compound	space group	case	functional	remark	result	measured
triclinic CsAs3O6	P-1, No. 2	-	DFT-HSE06	-	magnetic moment per atom 0.00 μB/atom	-
triclinic Li3Cu(SO4)2·2H2O	P1, No. 1	-	DFT-r2SCAN	-	modulus of elasticity in shear 17 GPa; Young modulus 43 GPa	-
triclinic Mg7GeV15O31(OH)	P1, No. 1	-	r2SCAN+U	the magnetic order is undecided	largest atomic magnetic moment 1.54 μ_B; μ_0M_s 0.12 T; magnetic energy difference ΔE = E_other − EFM (lowest-energy other order) -20 meV per magnetic atom	-
rhombohedral thallium strontium oxide (TlSrO2)	R-3m, No. 166	(10-17)-oriented surface	DFT-r2SCAN	perhaps lowered by a distortion	surface energy γ 0.11 J/m²	-
thortveitite-type indium disilicate	-	-	HSE06 with spin-orbit coupling where it matters, at 300 K	-	m*_DOS,e (HSE06) 0.39 mₑ	-
orthorhombic perovskite barium hafnium sulfide	-	-	DFT-HSE06	-	calculated min. direct gap 1.68 eV; calculated band gap with SOC 1.66 eV	-
tetragonal Ba-Ti-Tc compound BaTi2Tc3	P4/nmm, No. 129	-	DFT-r2SCAN	-	ΔEf 0.09 eV/atom	-
LuY2CuO6	P2/c	-	DFT-r2SCAN	-	magnetic moment per atom 0.00 μB/atom	-
monoclinic potassium calcium tin oxide (K2CaSnO4)	C2/m, No. 12	-	DFT-HSE06	-	mean atomic volume 14.8 Å³ per atom	-
orthorhombic TaSeS	Pnma, No. 62	-	r2SCAN+rVV10	-	K0 48 GPa	-
rhombohedral copper(III) fluoride	R-3c, No. 167	-	DFT-r2SCAN	-	mean atomic volume 11.1 Å³ per atom	-
tetragonal yttrium indium silicide (Y16InSi11)	P-4, No. 81	-	DFT-r2SCAN	-	magnetic moment per atom 0.00 μB/atom	-
cubic barium thorium boride (Ba3ThB24)	Im-3m, No. 229	-	DFT-r2SCAN	-	density ρ 5.01 g/cm^3; E_hull (compound itself excluded from the hull) 2 meV/atom; E_coh 6.25 eV/atom; total density of states (TDOS) at EF 0.08 per eV per atom	-
monoclinic RbLiY2Ge2S6	P21/m, No. 11	-	r2SCAN+rVV10	-	mean atomic volume 25.0 Å³ per atom	-
monoclinic yttrium oxycarbonate	C2/c, No. 15	-	DFT-r2SCAN	-	mean atomic volume 12.1 Å³ per atom	-
hexagonal magnesium silicide (Mg15Si)	P-6m2, No. 187	(0001)-oriented surface, sites: 1	RPA, on RPBE's structures	-	ΔE_H* (RPA) -0.45 eV	-
rhombohedral cesium hafnium zirconium nitride (CsHf2Zr2N5)	R-3m, No. 166	-	DFT-r2SCAN	-	modulus of elasticity in shear 94 GPa; Young modulus 237 GPa	-
TlBiMoO5	P-1	-	DFT-r2SCAN	-	mean atomic volume 18.6 Å³ per atom	-
triclinic Li16Zn8Al16Se37S2	P1, No. 1	-	DFT-r2SCAN	-	ΔEf -1.15 eV/atom	-
AlCrTa2O8	Imm2	-	DFT-HSE06	-	largest atomic magnetic moment 2.43 μ_B; μ_0M_s 0.00 T; magnetic energy difference ΔE = E_other − EFM (lowest-energy other order) -2 meV per magnetic atom	-
orthorhombic Mn-Ni compound MnNi2	Immm, No. 71	-	DFT-r2SCAN	-	K0 166 GPa	-
rhombohedral scandium zirconium carbide (ScZrC2)	R-3m, No. 166	(10-14)-oriented surface	DFT-r2SCAN	-	E_vac − EF 4.30 eV	-
orthorhombic lead telluride (PbTe2)	Pnnm, No. 58	-	r2SCAN+rVV10	-	ΔEf -0.22 eV/atom	-
orthorhombic niobium sulfide (Nb2S)	Fmm2, No. 42	(0 1 0)-oriented surface	r2SCAN+D4	-	E_vac − EF 5.33 eV	-
cubic Ag8Sb6O19	I23, No. 197	-	DFT-r2SCAN	-	ΔEf -1.03 eV/atom	-
tetragonal lead hafnium oxide (Pb2HfO6)	P42/mnm, No. 136	-	DFT-HSE06	-	calculated min. direct gap 2.10 eV	-
tetragonal barium lanthanum cadmium selenide (BaLa2CdSe5)	I4/mcm, No. 140	(1 1 2)-oriented surface	r2SCAN+rVV10	-	surface energy γ 0.60 J/m²	-
(21-31) rhombohedral Nb-Tc-Al compound Nb6Tc7Al surface	R-3, No. 148	-	DFT-r2SCAN	-	surface energy γ 3.13 J/m²	-
trigonal Ti-Ag compound TiAg	P-3m1, No. 164	-	DFT-r2SCAN	-	mean atomic volume 17.4 Å³ per atom	TiAg (P4/mmm): volume = 17.17 Å³/atom (diffraction)
(0 1 0) orthorhombic silver indium sulfide surface	-	-	r2SCAN+rVV10	-	electron affinity (semilocal DFT) 5.03 eV; E_vac − E_VBM (semilocal DFT) 5.96 eV	-
orthorhombic sodium silver arsenide (Na2AgAs)	Cmme, No. 67	-	DFT-HSE06	-	calculated band-gap energy 1.04 eV	-
rhombohedral K2Bi(BO3)(CO3)	R-3m, No. 166	-	r2SCAN+rVV10	-	splitting between the lowest and next conduction bands at the conduction band minimum 0.59 eV; minimum splitting between the top two valence bands near the VBM 0.07 eV; lowest hole effective mass in any crystal direction 1.63 mₑ; magnitude of the exchange splitting of the valence band edge 0.00 eV; splitting between the top two valence bands at the VBM 0.08 eV	-